DFT results

crystal	space group	method	r2SCAN Eg w/o SOC [eV]	experimental value
Na2Sr3Cl8	C2/m	r2SCAN meta-GGA	5.90	-
SnGe2O4	P42/mbc	r2SCAN meta-GGA	2.03	-
δ-zinc(II) chloride	-	r2SCAN meta-GGA	4.68	-
triclinic BaBi6O4(AsO4)4	P-1, No. 2	r2SCAN meta-GGA	3.88	-
monoclinic Rb6Au2Br3Cl	C2/m, No. 12	r2SCAN meta-GGA	3.57	-
tetragonal CsTl2ZnBr5	I4/mcm, No. 140	r2SCAN meta-GGA	3.51	-
monoclinic RbYP2O7	P21/c, No. 14	r2SCAN meta-GGA	5.80	-
monoclinic Rb4GeO4	P21/c, No. 14	r2SCAN meta-GGA	3.25	-
monoclinic NaScCr2O8·2H2O	C2/c, No. 15	r2SCAN meta-GGA	3.07	-
orthorhombic elemental selenium	P212121, No. 19	r2SCAN meta-GGA	1.64	Se (grey (trigonal), P3121): band gap 1.8 eV
triclinic KAgS2O7	P-1, No. 2	r2SCAN meta-GGA	3.51	-
orthorhombic Al2Se2S	Imm2, No. 44	r2SCAN meta-GGA	2.67	-
orthorhombic BaCu2Se2	Fddd, No. 70	r2SCAN meta-GGA	1.06	BaCu2Se2 (Pnma): band gap 1.8 eV (powder, 295 K, diffuse reflectance)
NaAgCu2F8	I-4	r2SCAN meta-GGA	0.42	-
CaLaGa3O7	P21	r2SCAN meta-GGA	3.96	-
Ba4BiTe2Cl	I4/mmm	r2SCAN meta-GGA	0.72	-
monoclinic Na3Cd2SbS6	C2/m, No. 12	r2SCAN meta-GGA	1.10	-
La3N2Br3	Cmcm	r2SCAN meta-GGA	1.55	-
triclinic C32H22Cl2N2O4Pd	P-1, No. 2	r2SCAN meta-GGA	1.95	-
tetragonal Ag2CdO4	I41/a, No. 88	r2SCAN meta-GGA	1.11	-
cubic silicon diphosphate	Pa-3, No. 205	r2SCAN meta-GGA	6.68	-
monoclinic C8H12CdN10O2	Cc, No. 9	r2SCAN meta-GGA	4.70	-
orthorhombic Ba2SrBi2	Ibam, No. 72	r2SCAN meta-GGA	0.76	-
trigonal RbSrYCl6	P-31c, No. 163	r2SCAN meta-GGA	5.93	-
RbKGeSe2S	C2/m	r2SCAN meta-GGA	1.80	-
cubic Tl3NbSe4	I-43m, No. 217	r2SCAN meta-GGA	2.19	-
monoclinic Rb2KScBr6	C2/m, No. 12	r2SCAN meta-GGA	3.77	-
monoclinic La2WO4(TeO3)2	C2/c, No. 15	r2SCAN meta-GGA	3.90	-
trigonal GaSF	P3m1, No. 156	r2SCAN meta-GGA	3.83	-
AgIn5S8	P-42m	r2SCAN meta-GGA	1.06	AgIn5S8 (alloy, Fd-3m): band gap 1.9 eV (20 K, optical absorption edge)
orthorhombic Li2Ca3Cl8	Cmce, No. 64	r2SCAN meta-GGA	5.94	-
Rb2SrCl6	C2/m	r2SCAN meta-GGA	3.14	-